Calculated properties

r²SCAN predicts that M'-YTaO4 (P2/c) has a formation energy of -3.56 eV per atom. In the lab, YTaO4 (P2/c) shows a formation enthalpy of -2067 kJ/mol (M' monoclinic, powder, 298 K, oxide melt solution calorimetry with literature oxide enthalpies).

HSE06 gives IrP₃O₉ (Cc) a formation energy of -1.90 eV per atom.